DFT results

LDA run on trigonal HgCd₅S₂Se₄ (P3m1), (0001) biaxial strain, ε = +0.8% finished: volume = 26.6 Å³ per atom
PBEsol run on GaInSb2 (P3m1) finished: volume = 31.6 Å³ per atom
SevenNet-0+D3(BJ) (machine-learned potential) run on monoclinic In₃TeSeS (Cm), under 3 GPa pressure finished: volume = 27.8 Å³ per atom
MACE-MPA-0 (machine-learned potential) run on tetragonal AlCuNiTi (P4mm), (001) biaxial strain, ε = -1.2% finished: volume = 13.2 Å³ per atom
PBE run on orthorhombic Li₇InO₄ (Pmmm) finished: volume = 11.6 Å³ per atom
rigid-ion Morse (force field) run on monoclinic GeO₂ (germanium(IV) oxide) (C2/m) (remark: doubtful: it relaxed to a cell whose proportions differ from the given one's by over 8%) finished: volume = 11.3 Å³ per atom; vs lab value: GeO2 (P42/mnm): volume = 9.20 Å³/atom (diffraction)
LDA run on orthorhombic HCrSe₂ (Cmcm) finished: volume = 17.7 Å³ per atom
PET-MAD-S 1.6 (machine-learned potential) run on HfZr3O8 (Pmm2), +2% uniaxial strain along [010] finished: volume = 11.3 Å³ per atom
GFN1-xTB (tight binding) run on 2H-indium monoarsenide finished: volume = 28.1 Å³ per atom; vs lab value: InAs (F-43m): volume = 27.79 Å³/atom (diffraction)
PET-OMat-S (machine-learned potential) run on tetragonal AgNaB₂Te₄ (I422) finished: volume = 24.0 Å³ per atom
MACE-MPA-0 (machine-learned potential) run on Si (Pm-3m) finished: volume = 16.0 Å³ per atom; vs lab value: Si (Fd-3m): volume = 20.02 Å³/atom (diffraction)
AM05 run on wurtzite boron antimonide finished: volume = 18.2 Å³ per atom